DFT results

1. K6Yb3P5S20 [C2/c]: r2SCAN+rVV10 lattice constant a 26.977 Å, lattice parameter b 12.537 Å, c lattice constant 25.183 Å, beta 118.15 °
2. PdPb2 [I4/mcm, No. 140]: r2SCAN+D4 lattice constant a 6.902 Å, c lattice constant 5.880 Å; vs experimental value: a = 6.865, c = 5.844 Å (C16)
3. antimony trifluoride (SbF3) [Ama2, No. 40]: BEEF-vdW lattice constant a 7.337 Å, lattice parameter b 7.817 Å, c lattice constant 5.230 Å; vs experimental value: a = 7.26, b = 7.46, c = 4.95 Å (diffraction, on the paper's own axes)
4. rhombohedral antimony [R-3m, No. 166]: PBE+D3 lattice constant a 4.322 Å, c lattice constant 11.030 Å; vs experimental value: a = 4.31, c = 11.279 Å (powder, 298 K)
5. C15 GdPt2: r2SCAN lattice constant a 7.697 Å; vs experimental value: a = 7.637 Å (MgCu2 type)
6. BiCdO2Cl [P21/m, No. 11]: r2SCAN+rVV10 lattice constant a 6.035 Å, lattice parameter b 4.132 Å, c lattice constant 7.586 Å, beta 101.66 °; vs experimental value: a = 7.588, b = 4.14, c = 6.059 Å (293 K, powder X-ray diffraction, on the paper's own axes)
7. half-Heusler MnPtSn [F-43m]: r2SCAN lattice constant a 6.212 Å; vs experimental value: a = 6.263 Å (diffraction)
8. β-thorium disilicide: MS2 lattice constant a 4.063 Å, c lattice constant 4.159 Å; vs experimental value: a = 4.136, c = 4.126 Å (hexagonal)
9. GdPdBi [F-43m, No. 216]: r2SCAN+D4 lattice constant a 6.707 Å; vs experimental value: a = 6.691 Å (300 K, powder X-ray diffraction)
10. beta-beryllium iodide: r2SCAN+D4 lattice constant a 12.379 Å, c lattice constant 21.269 Å; vs experimental value: a = 12.19, c = 21.325 Å (diffraction)
11. Ca3Fe2Si3O12 [Ia-3d, No. 230]: r2SCAN lattice constant a 12.059 Å; vs experimental value: a = 12.048 Å (andradite, synthetic end member)
12. barium chromate (BaCrO4) [Pnma, No. 62]: optB88-vdW lattice constant a 9.098 Å, lattice parameter b 5.545 Å, c lattice constant 7.328 Å; vs experimental value: a = 9.117, b = 5.526, c = 7.335 Å (powder X-ray diffraction at ambient conditions, on the paper's own axes)
13. antifluorite magnesium stannide: HSE06 lattice constant a 6.761 Å; vs experimental value: a = 6.765 Å (antifluorite, 298 K)
14. spinel cadmium indate: PBEsol lattice constant a 9.191 Å; vs experimental value: a = 9.167 Å (spinel)
15. sodium hexatitanate (Na2Ti6O13) [C2/m, No. 12]: PBEsol lattice constant a 15.062 Å, lattice parameter b 3.726 Å, c lattice constant 9.166 Å, beta 98.89 °
16. CoBr2 [P-3m1]: HSE06+D3 (remark: D3 may have made this false) lattice constant a 3.716 Å, c lattice constant 5.997 Å; vs experimental value: a = 3.728 Å (CdI2 type)
17. Bi2Mo2O9 [P21/c]: HSEsol lattice constant a 11.770 Å, lattice parameter b 10.734 Å, c lattice constant 16.680 Å, beta 134.58 °
18. cubic spinel cadmium chromite: revPBE+D3 lattice constant a 8.631 Å; vs experimental value: a = 8.567 Å (spinel)
19. barite-type strontium sulfate: vdW-DF-cx lattice constant a 8.349 Å, lattice parameter b 5.336 Å, c lattice constant 6.874 Å; vs experimental value: a = 8.354, b = 5.346, c = 6.867 Å (single crystal, single-crystal X-ray diffraction, on the paper's own axes)
20. Zr2Co [I4/mcm, No. 140]: vdW-DF2 lattice constant a 6.430 Å, c lattice constant 5.674 Å; vs experimental value: a = 6.367, c = 5.513 Å (CuAl2 type)
21. scheelite-type potassium periodate: LDA lattice constant a 5.601 Å, c lattice constant 11.924 Å; vs experimental value: a = 5.734, c = 12.655 Å (tetragonal)
22. zircon-type yttrium chromate(V): r2SCAN+D4 lattice constant a 7.093 Å, c lattice constant 6.233 Å; vs experimental value: a = 7.089, c = 6.281 Å (zircon, 300 K, powder XRD)
23. dithallium tritelluride (Tl2Te3) [Cc, No. 9]: r2SCAN+D3 (remark: D3 may have made this false) lattice constant a 12.196 Å, lattice parameter b 6.798 Å, c lattice constant 10.387 Å, beta 121.56 °
24. cesium hydroxide (CsOH) [Cmc21, No. 36]: HSE06 lattice constant a 4.398 Å, lattice parameter b 11.678 Å, c lattice constant 4.512 Å
25. rocksalt lanthanum monosulfide [Fm-3m, No. 225]: PBEsol lattice constant a 5.804 Å; vs experimental value: a = 5.854 Å (cubic)
26. NbS2Cl2 [C2/m]: r2SCAN+rVV10 lattice constant a 6.258 Å, lattice parameter b 11.107 Å, c lattice constant 6.666 Å, beta 110.84 °; vs experimental value: a = 6.278, b = 11.091, c = 6.693 Å (crystal structure determination, on the paper's own axes)
27. β-nickel(II) sulfide: PBE0 lattice constant a 9.879 Å, c lattice constant 3.154 Å; vs experimental value: a = 9.616, c = 3.152 Å (millerite)
28. Mo2C [Pbcn]: LDA lattice constant a 4.680 Å, lattice parameter b 5.977 Å, c lattice constant 5.151 Å; vs experimental value: a = 4.733, b = 6.029, c = 5.205 Å (orthorhombic beta phase, 300 K, Pbcn setting, powder XRD, on the paper's own axes)
29. Ba3P3O10Cl [Pca21, No. 29]: revTPSS lattice constant a 14.304 Å, lattice parameter b 5.609 Å, c lattice constant 14.261 Å; vs experimental value: a = 14.277, b = 5.597, c = 14.159 Å (293 K, diffraction, on the paper's own axes)
30. tetragonal neodymium vanadate: SCAN lattice constant a 7.337 Å, c lattice constant 6.424 Å; vs experimental value: a = 7.329, c = 6.436 Å (zircon)
31. witherite (BaCO3) [Pnma]: AM05 lattice constant a 6.476 Å, lattice parameter b 5.305 Å, c lattice constant 8.894 Å; vs experimental value: a = 6.428, b = 5.316, c = 8.892 Å (diffraction, on the paper's own axes)
32. RuGa2 [Fddd, No. 70]: PBE lattice constant a 4.784 Å, lattice parameter b 8.270 Å, c lattice constant 8.758 Å; vs experimental value: a = 8.19, c = 8.712 Å (orthorhombic TiSi2 type, ceramic, powder XRD, on the paper's own axes)